Calculated properties

* orthorhombic NbIr (space group Pmma, #51): GGA-PBEsol atomic volume 15.6 A^3/atom [expt.: NbIr (P4/mmm): volume = 15.65 Å³/atom (diffraction)]
* NiAs-type titanium monosulfide, biaxially strained by +1.5% in the (0001) plane: r²SCAN atomic volume 15.1 A^3/atom [expt.: unstrained TiS (P63/mmc): volume = 15.18 Å³/atom (diffraction)]
* InGa3Se3S (space group P3m1), at 2 GPa: PBE+D3(BJ) atomic volume 23.4 A^3/atom
* orthorhombic ZrTeSe₄ (space group Cmmm, #65), at a pressure of 1.5 GPa: GGA-PBEsol atomic volume 26.8 A^3/atom
* trigonal ZnGeN₂ (zinc germanium nitride) (space group P3m1, #156): MACE-MPA-0 (machine-learned potential) atomic volume 12.1 A^3/atom [expt.: ZnGeN2 (Pna21): volume = 11.40 Å³/atom (diffraction)]
* hexagonal LaH₂F (space group P6/mmm, #191): LDA atomic volume 16.7 A^3/atom
* hexagonal HfAl (space group P-6m2, #187): GGA-PBE atomic volume 19.7 A^3/atom
* hexagonal Cr₄GaTlC₂ (space group P-6m2, #187): LDA atomic volume 11.5 A^3/atom
* Re3B (space group Cmcm), at 15 GPa: r²SCAN atomic volume 11.9 A^3/atom [expt.: Re3B (Cmcm) at ambient pressure: volume = 12.21 Å³/atom (diffraction)]
* cubic FeCr₂O₄ (iron chromite) (space group Fd-3m, #227), biaxially strained by -1% in the (001) plane: GGA-PBEsol atomic volume 10.0 A^3/atom [expt.: unstrained FeCr2O4 (Fd-3m): volume = 10.50 Å³/atom (diffraction)]
* hexagonal MoSSe (space group P6₃mc, #186), biaxially strained by +0.8% in the (0001) plane: GFN1-xTB (tight binding) (remark: doubtful: it relaxed to a cell whose proportions differ from the given one's by over 8%) atomic volume 19.2 A^3/atom
* monoclinic GeSi₂O₆ (space group C2, #5), biaxially strained by +2% in the (001) plane: GGA-PBEsol atomic volume 13.5 A^3/atom